| Compound | Space group | System | experimental value | Functional | Remark | Result |
|---|---|---|---|---|---|---|
| ReMoO6 | P4mm | - | - | PBEsol | - | incompressibility 219 GPa |
| beta-nickel monoaluminide | - | - | volume = 11.96 Å³/atom (diffraction) | r2SCAN+rVV10 | - | average volume per atom 11.7 Å³/atom |
| zinc-blende cadmium telluride | F-43m | -1% biaxial strain in the (001) plane | unstrained CdTe (F-43m): volume = 34.01 Å³/atom (diffraction) | Stillinger-Weber (force field) | - | average volume per atom 33.6 Å³/atom |
| Ba2CoS2Br2 | I4/mmm | spins ferromagnetic | - | r²SCAN | doubtful | net spin moment 0.32 μ_B/atom |
| Zn2PbGeO6 | R3 | - | - | MACE-MPA-0 (machine-learned potential) | - | polycrystalline shear modulus in the Voigt-Reuss-Hill approximation 64.66 GPa; aggregate Young's modulus Y (VRH) 171.5 GPa; single-crystal elastic constant C11 279.4 GPa; single-crystal elastic constant C12 137.6 GPa; single-crystal elastic constant C13 108.9 GPa; single-crystal elastic constant C33 225.7 GPa |
| InPO3 | R3m | - | - | rev-vdW-DF2 | - | effective mass of electrons 0.17 m_e |
| ZrMoSTe3 | P3m1 | - | - | rev-vdW-DF2 | doubtful | electronic density of states near the Fermi level (within about 0.2 eV) 0.340 states/eV per atom |
| BaMg2F6 | P-3m1 | - | - | PET-MAD-S 1.6+D3(BJ) (machine-learned potential) | without LO-TO splitting | top zone-centre optical mode 616 cm-1 |
| Zn2STe | P3m1 | -1.5% biaxial strain in the (11-20) plane | - | PET-OMat-S (machine-learned potential) | - | minimum optical phonon frequency ω_min at the Γ point (imaginary modes negative) 40.96 cm-1 |
| NaCuS | P4/nmm | - | - | PBEsol | - | average volume per atom 16.3 Å³/atom |
| Ga2AlN3 | P3m1 | +3% biaxial strain in the (0001) plane | - | MACE-MPA-0+D3(BJ) (machine-learned potential) | - | average volume per atom 11.6 Å³/atom |
| InGa4AlSb6 | Cm | +1.5% biaxial strain in the (001) plane | - | r²SCAN | - | longest Sb–X distance (X = first-shell neighbor) 2.839 angstrom; relative change in the (001) interplanar spacing -1.099 % |